Calculated properties

| Formula | Symmetry | Case | Method | Result | experiment |
|---|---|---|---|---|---|
| monoclinic SbTeS | C2/m | - | DFT (PBEsol) | average distance from the Sb site to its 6 nearest neighbors 2.950 Å | - |
| monoclinic ZrO2 | C2/m | on the lattice of TiO2 | r2SCAN meta-GGA | theoretical energy band gap 4.5 eV | unstrained ZrO2 (P21/c): band gap 5.5 eV |